{"formula": "chalcopyrite CuInTe₂", "xc": "r²SCAN", "volume [Å³/atom]": 30.3, "expt.": "volume 29.33 Å³/atom (diffraction)"}
{"formula": "Zr4Ti3NbGe4", "sg": "I-42m", "xc": "vdW-DF2", "density of states within about 0.4 eV of the Fermi level [states/eV per atom]": 0.827, "energy of mixing from ZrTiGe and ZrNbGe in the P4/nmm structure [meV/atom]": -5.019}
{"formula": "ScInN2", "sg": "P-4m2", "xc": "HSE06", "energy of mixing from InN and ScN in the F-43m structure [meV/atom]": -2.482}
{"formula": "Pt₃Cd", "sg": "Pm3̄m, No. 221", "xc": "HSE06", "remark": "without LO-TO splitting", "top optical phonon [cm-1]": 190}
{"formula": "Al₃In₂As₅", "sg": "Imm2, No. 44", "xc": "PET-MAD-S 1.6 (machine-learned potential)", "volume [Å³/atom]": 24.9}
{"formula": "Hf₂PdSi₂", "sg": "Immm, No. 71", "case": "external pressure of 3 GPa", "xc": "r2SCAN-L", "density of states within about 0.2 eV of the Fermi level [states/eV per atom]": 0.524}
{"formula": "SrCuGaN", "sg": "P4/nmm", "xc": "HISS+SOC", "remark": "doubtful", "density of states within about 0.2 eV of the Fermi level [states/eV per atom]": 0.207}
{"formula": "Ca₃STe₂", "sg": "P3̄m1, No. 164", "case": "at the lattice parameters of Sr₃STe₂", "xc": "GW (G0W0@LDA)", "computed band gap [eV]": 2.92}
{"formula": "Ba4Pb2BiAsSb2", "sg": "Pm", "xc": "PBEsol", "energy of formation [eV/atom]": -0.73}
{"formula": "GeSn₂Te₃", "sg": "P3̄m1, No. 164", "xc": "optB88-vdW", "energy of formation [eV/atom]": -0.24}
{"formula": "CdHgSeTe", "sg": "P6̄m2, No. 187", "xc": "v2-sregTM", "remark": "doubtful: the gap is so narrow that the bands may be inverted", "mean electron mass [m_e]": 0.16}
{"formula": "TaNbSi2C4", "sg": "P3m1", "xc": "PBEsol", "lowest optical phonon at the zone centre (negative if imaginary) [cm⁻¹]": 58.54, "resistivity from phonons at 300 K (in the basal plane) [μΩ cm]": 120.3, "resistivity from phonons at 300 K (along c) [μΩ cm]": 90.40, "electron-phonon coupling constant λ": 0.961, "electrons' mean free path at 300 K [nm]": 2.416}
{"formula": "Fr₄AuBr₃", "sg": "Cmmm, No. 65", "xc": "PBEsol", "mean electron mass [m_e]": 0.53}
{"formula": "WMoRu3Ag3", "sg": "Amm2", "xc": "LDA", "volume [Å³/atom]": 14.7}
{"formula": "HfSn₂GeO₈", "sg": "Cmm2, No. 35", "xc": "MACE-MPA-0 (machine-learned potential)", "bulk modulus [GPa]": 187}
{"formula": "Sr₃Sc₂O₆", "sg": "I4/mmm, No. 139", "case": "biaxially strained by -1.2% in the (001) plane", "xc": "rigid-ion Morse (force field)", "volume [Å³/atom]": 15.2}